{"formula": "ordered Hf0.5Ti0.5Ge", "sg": "Pmma, no. 51", "xc": "PBE", "volume [Å³ per atom]": 17.8}
{"formula": "In2GaAlSb4", "sg": "P-4m2, no. 115", "xc": "PBEsol", "volume [Å³ per atom]": 31.4}
{"formula": "α-CsSnI3", "sg": "Pm-3m", "xc": "PET-OMat-S+D3(BJ) (machine-learned potential)", "volume [Å³ per atom]": 47.7, "experimental value": "CsSnI3 (Pnma): volume = 43.59 Å³/atom (300 K, diffraction)"}
{"formula": "Ca2ScReO6", "sg": "Fm-3m", "xc": "PBEsol", "volume [Å³ per atom]": 12.3}